DFT results

Crystal  Symmetry  System  Functional  Volume [Å³/atom]  experimental value
δ-tungsten mononitride  P-6m2  -  LDA  9.9  volume 10.23 Å³/atom (diffraction)
sellaite (magnesium fluoride)  -  -  PBE+D3(BJ)  11.0  volume 10.73 Å³/atom (diffraction)
rhombohedral sodium azide  -  at 5 gigapascals  LDA  11.7  -
HfSiC₂  P-4m2  biaxial ε∥ = +1.5%, (001) plane  PW91  13.5  -
BaAlGeH  P3m1  -  MS2  21.3  volume 21.32 Å³/atom (300 K, diffraction)
TaW₃  Pm-3m  -  PBEsol  16.5  -
double perovskite Ba2MgWO6  Fm-3m  -  PET-MAD-S 1.6 (machine-learned potential)  13.3  volume 13.35 Å³/atom (diffraction)
B₂NAs  P-4m2  biaxial ε∥ = -1%, (001) plane  PBEsol  9.3  -